Simulation summary

DFT (r2SCAN) run on monoclinic BaIn4Sb2 in #12, neutral interstitial Sb (Sb_i), 28-atom supercell, elemental reference states (remark: doubtful: it includes the strain energy of another functional's geometry) finished: formation energy = 1.2 eV
DFT (LDA) run on cubic perovskite KTO finished: volume = 12 Å³ per atom; vs measured: volume 12.69 Å³/atom (298 K, diffraction)
DFT (r2SCAN) run on TaIr, (101)-oriented film, thickness ≈ 11 Å, indexed as {210} in the underlying cubic cell finished: work function = 4.9 eV
HISS run on tetragonal SnGe2(001) surface in #141, H-passivated thin film, t = 4.5 Å finished: computed smallest direct gap = 3.478 eV
r2SCAN+rVV10 run on MgZnSe2 in Pna21, (010) surface, 8.2 Å film finished: electron affinity = 3.3 eV
DFT (r2SCAN) run on tetragonal MnPd12Au3 in #123, Zn substitutional on Pd (Zn_Pd) (site 5 of 5), 1 of 24 replaced finished: lattice constant a = 3.930 Å, lattice constant c = 15.88 Å, mean distance from the doped site to its 12 nearest neighbours = 2.779 Å, change in volume per atom = -0.364 %
BEEF-vdW run on tetragonal Ir2AuSi2 in #139 (remark: doubtful: it includes the strain energy of another functional's geometry) finished: formation energy = -0.4 eV per atom
r2SCAN+SOC run on tetragonal Ba2Ca2SbBiS in #107 finished: formation energy = -1.6 eV per atom
DD-RSH-CAM run on tetragonal InAl4N4As in #82 finished: computed band gap = 2.7 eV
hybrid DFT (HSE06) run on monoclinic BaPtP2 in #10, Cu substitutional on Pt (Cu_Pt), 1 of 8 replaced finished: density of states within about 0.4 eV of the Fermi level = 0.120 states/eV per atom
vdW-DF-cx run on orthorhombic Ti2Ru(010) surface in #63, slab thickness = 13.2 Å (remark: doubtful: it includes the strain energy of another functional's geometry) finished: surface energy = 2.7 J/m²
SOGGA run on monoclinic In5Ga2P3Sb4 in #8, Si substitutional on In (Si_In) (site 3 of 5), 1 of 15 replaced (remark: doubtful) finished: substitution energy = 0.6 eV
DFT (LDA) run on Ta2AlC MAX phase in P63/mmc, Cu substituting for Al, 1 in 8 finished: density of states within about 0.4 eV of the Fermi level = 0.353 states/eV per atom
hybrid DFT (HSE06) run on orthorhombic CdHgSSe(100) surface in #31, slab thickness = 4.2 Å finished: surface energy = 0.2 J/m²
DSH run on tetragonal CuAlTe2 (copper aluminum ditelluride) in #122, Mn substitutional on Cu (Mn_Cu), 1 of 8 replaced finished: computed widest gap near the Fermi level = 1.981 eV, computed gap between filled and empty levels = 0.000 eV, net spin moment of the cell = 4 μB, largest spin moment on one atom = 4.580 μB; vs measured: undoped CuAlTe2 (chalcopyrite, I-42d): band gap 2.06 eV (300 K)
DD-RSH-CAM run on rhombohedral Na2PbMnCl6 in #146, neutral Mn antisite on the Cl site (Mn_Cl) (site 2 of 2), 30-site supercell finished: computed widest gap near the Fermi level = 2.116 eV, computed gap between filled and empty levels = 2.031 eV, net spin moment of the cell = 19 μB, largest spin moment on one atom = 4.686 μB